Simulation summary

crystal  space group  system  functional  remark  result  experiment
tetragonal intermetallic Y3Co2Zn  P4/mmm, #123  -  hybrid DFT (HSE06)  -  electronic density of states near the Fermi level (within about 0.2 eV) 0.483 states/eV per atom; degree of spin polarisation around E_F 16.11 %; maximum local spin moment 1.676 Bohr magnetons  -
orthorhombic SSn  Pnma, #62  +1% uniaxial deformation along [001]  PET-OMat-S (machine-learned potential)  -  V/N 25.7 Å3/atom  unstrained SSn (Pnma): volume 24.19 Å³/atom (diffraction)
In5GaS8  I-4  at 8 GPa  DFT (PBEsol)  -  electronic density of states near the Fermi level (within about 0.4 eV) 0.229 states/eV per atom  -
orthorhombic BCV2  Amm2, #38  -  r2SCAN+SOC  -  electronic density of states near the Fermi level (within about 0.2 eV) 0.487 states/eV per atom; mean magnitude of the group velocity on the Fermi surface 4.078 10⁵ m/s  -
SrCuSn3  I4mm  on the lattice of SrCuGe3  DFT (PBEsol)  -  intrinsic resistivity at 300 K 13.0 μΩ cm  -
zircon-type HfO4Si  -  -1% uniaxial deformation along [110]  RS-DDH+SOC  -  calculated minimum direct energy gap 8.615 eV  -
beta-Ge2Mo  -  -  MACE-MPA-0 (machine-learned potential)  -  formation energy per atom -0.15 eV atom⁻¹  -
tetragonal barium magnesium bismuth fluoride (BaMgBiF)  P4/nmm, #129  ε_biax = -2% in the (001) plane  PBE0  -  calculated minimum direct energy gap 2.247 eV  unstrained BaMgBiF (LaOAgS-type (1111) tetragonal, P4/nmm): band gap 0.9 eV (powder, diffuse reflectance)
tetragonal intermetallic RhZn2Ga  P4/mmm, #123  -  DFT (PBEsol)  -  bulk elastic modulus 153 GPa  -
monoclinic scandium indium aluminum nitride (ScInAl2N4)  Cm, #8  -  DFT (PBEsol)  -  Hill-averaged shear modulus G_H 136.7 GPa; polycrystalline Young's modulus (Hill) 337.8 GPa; Poisson's ratio (Hill) 0.235; longitudinal wave speed c_L in a polycrystal 8.473 km/s; shear sound speed (polycrystalline) 4.985 km/s; θ_D from the mean sound velocity 759.0 K  -
tetragonal Al2GeSe  I-42d, #122  ε_biax = +1% in the (001) plane  SevenNet-0 (machine-learned potential)  -  strain energy per atom 0.884 meV per atom; average in-plane stress (tensile positive) 0.595 GPa  -
monoclinic GeP6Si2Zn3  C2, #5  -  DFT (PBEsol)  -  m_h* (harmonic average over directions) 0.237 m₀; Hill-averaged shear modulus G_H 52.59 GPa; polycrystalline Young's modulus (Hill) 132.0 GPa; ω_max(Γ) of the simulation cell 487.3 cm-1; E_mix (ref. ZnGeP2 and ZnSiP2, both P-4m2) -0.478 meV per atom; Poisson's ratio (Hill) 0.255  -
tetragonal intermetallic HfZr2Cu  P4/mmm, #123  -  DFT (r2SCAN)  -  V/N 20.0 Å3/atom  -
Cu2SnO2  C2/c  -  DFT (r2SCAN)  -  lowest Γ-point phonon frequency excluding acoustic modes (imaginary reported as negative) 34.92 cm-1  -
rhombohedral magnesium aluminum gallium oxide (Mg2AlGa3O8)  R-3m, #166  [11-20]–[1-100] shear strain: +3%  DFT (r2SCAN)  without LO-TO splitting  highest phonon wavenumber at q = 0 (without LO–TO splitting) 718 cm-1  -
tetragonal AlBiO2S  P4mm, #99  -  DFT (LDA)  -  θ_D from the mean sound velocity 393.1 K  -
monoclinic Cd2InNaSSe3  Cm, #8  -  r2SCAN+rVV10  -  V/N 28.2 Å3/atom  -
orthorhombic B3N2P  Imm2, #44  ε_biax = +3.6% in the (100) plane  r2SCANh  -  calculated VBM–CBM gap 1.07 eV  -
orthorhombic intermetallic BaCaMg  Imma, #74  -  DFT (r2SCAN)  -  intrinsic resistivity at 300 K 76.3 μΩ cm  -
tetragonal K2Po  I4/mmm, #139  -  DFT (LDA)  -  V/N 44.9 Å3/atom  -
pseudobrookite MgO5Ti2  -  -  hybrid DFT (HSE06)  -  calculated VBM–CBM gap 4.54 eV  band gap 3.6 eV (298 K)
orthorhombic C2Ge3Si3  Pmm2, #25  at 3 GPa  DFT (PBEsol)  -  V/N 15.4 Å3/atom  -
BeMgSi2P4  I-4  -  DFT (PBEsol)  -  conduction-band effective mass 0.42 m₀  -
rhombohedral intermetallic Ta2Mo3Ni  R-3m, #166  -  MACE-MPA-0 (machine-learned potential)  -  V/N 16.0 Å3/atom  -
tetragonal calcium rhodium zinc boride (CaRh2Zn2B)  P4/mmm, #123  -  hybrid DFT (HSE06)  -  V/N 15.9 Å3/atom  -
ZrSSe  R-3m  -  rVV10  -  calculated VBM–CBM gap 0.53 eV  ZrSSe (P-3m1): band gap 1.46 eV (single crystal, n-type, approximate)
In4Al3P4As3  R3m  -  DFT (r2SCAN)  -  formation energy per atom -0.49 eV atom⁻¹  -
CdY3N  Pm-3m  -  HSEsol  -  lowest Γ-point phonon frequency excluding acoustic modes (imaginary reported as negative) 104.3 cm-1  -
Hg3Zn5S5Se3  P3m1  +2.4% biaxial strain in the (0001) plane  DFT (PBEsol)  -  lowest Γ-point phonon frequency excluding acoustic modes (imaginary reported as negative) 15.21 cm-1  -
tetragonal CdMg4SSe4  I-4m2, #119  -  DFT (r2SCAN)  -  total (electronic + ionic) dielectric constant 7.2  -
tetragonal intermetallic RuSn2  I4/mcm, #140  -  hybrid DFT (HSE06)  -  V/N 19.3 Å3/atom  volume 19.37 Å³/atom (diffraction)
trigonal Ge2S3Te  P3m1, #156  -  DFT (LDA)  doubtful: it includes the strain energy of another functional's geometry  formation energy per atom -0.20 eV atom⁻¹  -